First-principles data

Compound, Symmetry, Case, Theory, Remark, Result, measured
(110) Cr3CN surface, Cmcm, 7.9 Å film, PBEsol, -, work function Φ 4.2 eV, -
YSc4N5, I4/m, -, PBEsol, -, ΔHf -2.0 eV/atom, -
Ti2As, P31m, "Mo substituting for Ti (11-fold site), 1 in 18", PET-MAD-S 1.6 (machine-learned potential), -, substitution energy E_sub 1.4 eV, -
Sc5Ag4Zn, P4/mmm, -, PET-OMAD-S (machine-learned potential), -, GH 33.53 GPa; Young's modulus (Voigt–Reuss–Hill average) 88.69 GPa; second-order elastic constant C11 106.2 GPa; second-order elastic constant C12 70.88 GPa; second-order elastic constant C13 72.26 GPa; second-order elastic constant C33 106.4 GPa, -
Pd2Al, I4/mmm, -, PBEsol, -, ΔHf -0.8 eV/atom, -
ScZrRu2, Fm-3m, "neutral Zr-on-Ru antisite, 32-atom cell, from the pure elements", PET-OMAD-S (machine-learned potential), -, defect formation enthalpy ΔHf 2.3 eV, -
Ga4NPAs2, I-42m, -, PET-MAD-S 1.6 (machine-learned potential), -, second-order elastic constant C44 68.83 GPa; VRH Poisson's ratio 0.246; Vickers hardness predicted by an empirical model 8.001 GPa; polycrystalline P-wave velocity 5.485 km/s; polycrystalline transverse sound velocity 3.182 km/s; elastic-constant Debye temperature TD 395.4 K, -
MoCu2Al6, P-3m1, -, r2SCAN-L, -, average DOS within approximately ±0.4 eV of the Fermi level 0.409 states/eV per atom, -
Zr2WGe2, P4/mbm, "Nb_Zr defect, 1 in 12", mBEEF, -, average DOS within approximately ±0.4 eV of the Fermi level 0.376 states/eV per atom, -
WFe2Al, P4/mmm, "In_Al defect, 1 in 8", PBEsol, -, substitution energy E_sub 1.9 eV, -
BaAgGa6, P4/mmm, "neutral Va_Ba defect, 32-atom cell, from the pure elements", SevenNet-0 (machine-learned potential), -, defect formation enthalpy ΔHf 2.5 eV, -
Ba3FeTaNbO9, P3m1, -, AM05, -, net magnetization 0.3 μB per atom, -
ordered Sn0.125Ge0.75Si0.125, Cm, "In_Ge defect (site 4 of 12), 1 in 36", r2SCAN, -, substitution energy E_sub 0.4 eV, -
Ca2AgGa3Ge4, C222, -, PBEsol, "doubtful: the k-mesh, or the interpolation on it, may be too coarse", a-axis length 6.230 Å; b-axis lattice constant 6.553 Å; cell length c 10.01 Å, -
Pd4In3, R-3, "Zn_In defect, 1 in 12", r2SCAN, -, cell length c 5.584 Å; mean distance between the dopant and its 14 nearest neighbours 2.943 Å; change in average atomic volume -1.539 %, -
CdZn2Te3, Imm2, -, HISS, -, electron effective mass 0.12 m₀, -
(110) tantalum monoxide surface, Pm-3m, 9.9 Å film, HISS, -, average DOS within approximately ±0.2 eV of the Fermi level 0.232 states/eV per atom, -
beta-CoGa, -, "Ag_Ga defect, 1 in 16", PBEsol, -, a-axis length 2.864 Å; mean distance between the dopant and its 8 nearest neighbours 2.559 Å; change in average atomic volume 0.999 %, -
SrAu2ZnGa, I-4m2, "neutral Ga_Au defect, 25-atom cell", TM, -, average DOS within approximately ±0.4 eV of the Fermi level 0.457 states/eV per atom, -
VPt3Zn2, -, "(110)-oriented film, about 8 Å thick ({110} on the underlying tetragonal axes)", PBEsol, -, work function Φ 4.9 eV, -
Sc3Ge2, R-3, "neutral Va_Sc defect (13-fold site), 30-atom cell, Sc-rich", HSE06, doubtful: it includes the strain energy of another functional's geometry, defect formation enthalpy ΔHf 2.5 eV, -
Sc2PbZrO6, Pmn21, "neutral Pb vacancy, 40-atom cell, from the pure elements", PBEsol, -, defect formation enthalpy ΔHf 3.1 eV, -
Pt2NiZn, I4/mmm, "(100) surface, 7.8 Å film", AM05, -, work function Φ 4.7 eV, -
ordered Cd0.6Zn0.4S, Imm2, -, r2SCAN+D3(BJ), -, calculated largest gap near EF 1.867 eV; calculated E_LUMO − E_HOMO 1.867 eV, -
La2Cu4GeSb3, P-4m2, -, r2SCAN, -, average DOS within approximately ±0.4 eV of the Fermi level 0.195 states/eV per atom, -
ordered Zr0.5Ti0.5TaN2, Pmm2, "Pb_Ti defect, 1 in 4", r2SCAN, -, average DOS within approximately ±0.4 eV of the Fermi level 0.351 states/eV per atom, -
K2ZnTe2, C2/c, "neutral Cu_i defect, 30-atom cell", r2SCAN+D3(BJ), -, calculated largest gap near EF 1.448 eV; calculated E_LUMO − E_HOMO 0.000 eV, "undoped K2ZnTe2 (Ibam): band gap 3.0 eV (powder, optical)"
(001) LiCaBi surface, Pnma, 12.6 Å film, PBEsol, -, VBM depth below vacuum 2.8 eV, -
ordered In0.25Al0.75P0.5As0.5, R3m, -, HSE12+SOC, -, calculated minimum vertical band gap 2.701 eV, -
Rh3Ni2CuAl6, C2/m, "Ag_Rh defect (site 1 of 2), 1 in 9", r2SCAN, -, average DOS within approximately ±0.4 eV of the Fermi level 0.411 states/eV per atom, -
(010) Hf2MoPtSi2 surface, Pmc21, 15.4 Å film, rev-vdW-DF2, -, average DOS within approximately ±0.2 eV of the Fermi level 0.773 states/eV per atom, -
(11-20) Ru4Rh3Ni surface, P-6m2, 6.7 Å film, r2SCAN+rVV10, -, average DOS within approximately ±0.2 eV of the Fermi level 1.169 states/eV per atom; spin polarization near the Fermi level -7.28 %; maximum site-projected spin moment 1.085 Bohr magnetons, -